DFT results

Formula, Space group, Case, Functional, Remark, Magnetic moment [μ_B/atom], experimental value
IrCu2Ni, I4/mmm, "-2.4% biaxial strain in the (100) plane, other dimensions held", DFT-PBEsol, -, 0.16, -
Cs2KVBr6, Fm-3m, spins ferromagnetic, WC, -, 0.20, -
LuMn4Cu3O12, Im-3, on the lattice of LuV4Cu3O12, hybrid DFT (HSE06), doubtful, 0.50, -
U3ReO12, "Im-3m, cubic", -, DFT (r2SCAN), -, 0.06, -
HfVBr6, "P-31m, trigonal", spins up-up-down, TASK, -, 0.12, -
CsMnC3N3, "Fm-3m, cubic", "-2.25% uniaxial strain along [111], other dimensions held", OFR2, -, 0.12, -
LiMgCoPb, "F-43m, cubic", on the lattice of LiMgPtPb, LDA+SOC, -, 0.09, -
L12 PtNi3, -, "+3% uniaxial strain along [110], other dimensions held", DFT (r2SCAN), -, 0.71, "unstrained PtNi3 (Cu3Au type, Pm-3m): saturation moment per atom 0.415 μB (0 K, ordered state)"
Ti5Al3, I4/mcm, -, GAM, -, 0.22, -
VPt2S2Se4, "P3m1, trigonal", spins alternating (0001) planes, r2SCAN+D3(BJ), -, 0.00, -
MnAl2TiO6, "R3, rhombohedral", -, hybrid DFT (HSE06), not the ground state, 0.50, -
Nb2WVS8, "Pmm2, orthorhombic", -, HSE06+D3(BJ), doubtful, 0.21, -
NiFe, "P4_2/mmc, tetragonal", started as Pmmm, r2SCAN+rVV10, -, 1.78, "NiFe (alloy, Fm-3m): saturation moment per atom 1.64 μB (magnetic induction)"
Ni5Cu, "P-6m2, hexagonal", +1.5% biaxial strain in the (0001) plane, DFT-PBEsol, -, 0.48, -
Ni2Au, "P-3m1, trigonal", on the lattice of Rh2Au, DFT (LDA), doubtful, 0.43, -
Na2LiFeH6, "Fm-3m, cubic", -, DFT-PBEsol, -, 0.10, -